Formula, Space group, System, Method, Remark, Result, observed
tetragonal AgI, -, -, SevenNet-0+D3(BJ) (machine-learned potential), without LO-TO splitting, highest phonon wavenumber at q = 0 (without LO–TO splitting) 121 cm⁻¹, "AgI (P63mc): highest zone-centre phonon = 112 cm⁻¹ (nanostructure, Raman scattering)"
TiRu2NbO8, No. 65, -, LDA, -, theoretical energy band gap 0.0 eV, -
Nb4Zn3Al6Si3, No. 25, -, PBEsol, -, mean atomic volume 15 Å3/atom, -
Rb2KMnF5, P4/mbm, -, r²SCAN, -, largest on-site spin moment 4.520 Bohr magnetons, -
Ba3ZrTi2O9, No. 123, -, PBEsol, -, "theoretical direct gap Eg,dir 1.924 eV", -
Hg2Be2S3Se, No. 156, -, AM05, -, mean atomic volume 20 Å3/atom, -
ZrTiO4, No. 115, under 4 GPa, RPBE, -, theoretical energy band gap 2.4 eV, "ZrTiO4 (alloy, Pbcn) at ambient pressure: band gap = 3.65 eV (diffuse reflectance at room temperature)"
HgCd3S3Se, P3m1, -, PBEsol, -, lowest Γ-point phonon frequency excluding acoustic modes (imaginary reported as negative) 26.98 cm⁻¹, -
In2GaNAs2, No. 156, under 6 GPa, PBE, -, a 3.867 Å; length of lattice vector c 9.921 Å; calculated density 5.988 g/cm^3; average nearest-neighbor distance 2.341 Å; shortest center-to-vertex distance in the Ga coordination polyhedron 2.270 Å; largest Ga–ligand distance in the first coordination shell 2.429 Å, -
Ca2SnSb, No. 38, +2.4% (010) biaxial strain, PBEsol, -, largest Ca–ligand distance in the first coordination shell 3.291 Å; strain perpendicular to the (010) plane -1.507 %, -
WMo, Cmme, "+3% biaxial strain in the (100) plane, other dimensions held", PBEsol, -, electronic density of states near the Fermi level (within about 0.2 eV) 0.554 states/eV per atom; Fermi velocity averaged over the Fermi surface 6.985 10⁵ m/s; mean in-plane normal stress in the tension-positive convention 18.36 GPa, -
Cu2Al2SSe3, No. 5, -, PBE, -, average Al-site bond length (4 nearest neighbors) 2.395 Å, -
GaAl2N3, No. 21, +3% (100) biaxial strain, r²SCAN, -, average electron effective mass 0.27 mₑ, -
rhombohedral B4C, No. 166, -, LDA, -, formation energy per atom 0.0 eV per atom, formation enthalpy = -0.147 eV/atom (298 K)
Ge2SeTe, No. 166, -, LDA, doubtful: the gap is so narrow that the bands may be crossed or inverted, theoretical energy band gap 0.1 eV, -
PdAu6Cu2Sn3, P-3m1, at 6 GPa, PBEsol, -, calculated density 14.74 g/cm^3; average nearest-neighbor distance 2.681 Å; Au-site bond distance averaged over the first neighbor shell 2.939 Å, -
HfZrO4, P4/mmm, -, PBEsol, doubtful, average electron effective mass 0.80 mₑ, -
MoNi2Al, No. 225, -, PBE, doubtful: it includes the strain energy of another functional's geometry, formation energy per atom -0.2 eV per atom, -
GaBP2, No. 160, -, GW (G₀W₀@PBE), -, theoretical energy band gap 1.2 eV, -
Na2LiClBr2, P3m1, -2% biaxial strain in the (0001) plane, PET-OMat-S (machine-learned potential), -, strain-induced change in total energy 2.726 meV per atom; mean in-plane normal stress in the tension-positive convention -0.957 GPa, -
Ga7AlN8, No. 8, "uniaxial [010] strain of -1.5%, laterally clamped", PBE, -, average electron effective mass 0.19 mₑ, -
KScSn2O6, Pmm2, +1.5% biaxial strain in the (010) plane, PBE, -, strain-induced change in total energy 3.297 meV per atom; mean in-plane normal stress in the tension-positive convention 2.709 GPa, -
FeCoPd, No. 25, -, SevenNet-l3i5 (machine-learned potential), doubtful: it relaxed to a cell whose proportions differ from the given one's by over 8%, formation energy per atom 0.0 eV per atom, -
HfAu2, No. 139, under 8 GPa, MACE-MPA-0 (machine-learned potential), -, lowest Γ-point phonon frequency excluding acoustic modes (imaginary reported as negative) 114.2 cm⁻¹, -